Computed values

According to DFT-HSE06, BaK2S2 [P-3m1] has a calculated direct gap E_g^dir of 3.76 eV, a density ρ of 2.83 g/cm³ and a formation energy ΔE_cp relative to the most competing phases of 52 meV per atom.

At the DFT-HSE06 level, B6In7Se6 [R-3] shows a calculated direct gap E_g^dir of 0.92 eV.

At the DFT-HSE06 level, Zr3SnO8 [P-4m2] shows a calculated direct gap E_g^dir of 5.39 eV, a density ρ of 5.11 g/cm³ and a formation energy ΔE_cp relative to the most competing phases of 42 meV per atom.

Experiment gives InS (β, orthorhombic) a smallest direct gap of 2.58 eV. At the DFT-HSE06 level, indium monosulfide [Cmce] shows a calculated direct gap E_g^dir of 1.98 eV.

In experiments on SnS (alpha-SnS, orthorhombic Pnma), the smallest direct gap is 1.39 eV (single crystal, 27 K, spectroscopic ellipsometry). According to DFT-HSE06, tin(II) sulfide [P213] has a calculated direct gap E_g^dir of 1.43 eV.

At the DFT-HSE06 level, As3CdCuK2Si [Pm] shows a calculated direct gap E_g^dir of 0.81 eV and a calculated band-gap energy (incl. SOC) of 0.79 eV.

Measurements on MgC2 (P42/mnm) find a density of 2.07 g/cm³ (tetragonal). At the DFT-HSE06 level, magnesium acetylide [P42/mnm] shows a calculated direct gap E_g^dir of 4.01 eV, a density ρ of 2.10 g/cm³ and a formation energy ΔE_cp relative to the most competing phases of 408 meV per atom.

According to r2SCAN+U, CoMg3O4 [R-3m] has a calculated direct gap E_g^dir of 3.38 eV.

At the DFT-HSE06 level, Hg3S4Se2Zn3 [P-4m2] shows a calculated direct gap E_g^dir of 1.27 eV.

At the DFT-HSE06 level, BaCu2SiTe4 [Cc] shows a calculated direct gap E_g^dir of 1.35 eV.

At the DFT-HSE06 level, Ag2CdMg2Te4 [P-3m1] shows a calculated direct gap E_g^dir of 1.57 eV.

According to DFT-HSE06, Ba4Bi2O [I4mm] has a calculated direct gap E_g^dir of 1.07 eV.

According to DFT-HSE06, CaDy2N6Ta2W [C2221] (remark: 4f levels left out) has a calculated direct gap E_g^dir of 0.86 eV.

At the DFT-HSE06 level, O3SbY [R-3] shows a calculated direct gap E_g^dir of 4.74 eV.

At the DFT-HSE06 level, F7NSi [R3m] shows a calculated direct gap E_g^dir of 8.79 eV.

According to DFT-HSE06, Be2Ge5N8 [C2/m] has a calculated direct gap E_g^dir of 3.96 eV and a calculated band-gap energy (incl. SOC) of 3.91 eV.